## Cu2O (Pn-3m), P substituting for O, 1 in 8
PBEsol+D3(BJ) results
remark: doubtful
theoretical largest Eg near the Fermi energy: 0.694 eV
measured: undoped Cu2O (Pn-3m): band gap = 2.17 eV (300 K, direct)

## trigonal Al6P5N (P31m), N_P[0] center (site 1 of 2), 36-site supercell
HSE06@PBE results
theoretical largest Eg near the Fermi energy: 2.317 eV
theoretical occupied-unoccupied gap: 2.317 eV

## trigonal LaY2LuO6 (P3m1), Sn_Lu center, 1 out of 4
GGA-PBEsol results
remark: doubtful
theoretical largest Eg near the Fermi energy: 2.002 eV

## wurtzite GaP (P6_3mc), P_i[0] center, 36-site supercell
GGA-PBEsol results
theoretical largest Eg near the Fermi energy: 0.265 eV
theoretical occupied-unoccupied gap: 0.000 eV
measured: GaP (P63mc): band gap = 2.19 eV (nanostructure, film, 10 K, photoluminescence excitation)

## monoclinic GeSiO4 (P2_1), V_O[0] center (site 3 of 4), 24-site supercell
GGA-PBEsol results
theoretical largest Eg near the Fermi energy: 4.391 eV
theoretical occupied-unoccupied gap: 4.391 eV

## trigonal Cd3Hg3SSe5 (P3m1), Te_Se center (site 3 of 5), 1 out of 15
HSEsol results
theoretical largest Eg near the Fermi energy: 0.465 eV
theoretical occupied-unoccupied gap: 0.465 eV

## GeSi5N8 (Pm), Ga substituting for Si (site 4 of 5), 20% Ga
HSE results
theoretical largest Eg near the Fermi energy: 4.113 eV
theoretical occupied-unoccupied gap: 0.000 eV
net spin magnetic moment per cell: 0.999 μB
largest single-site spin moment (m_max): 0.450 μB

## rhombohedral InAlO3 (R3c), Ga_Al center, 1 out of 8
HSE06@PBE results
theoretical largest Eg near the Fermi energy: 3.979 eV
theoretical occupied-unoccupied gap: 3.979 eV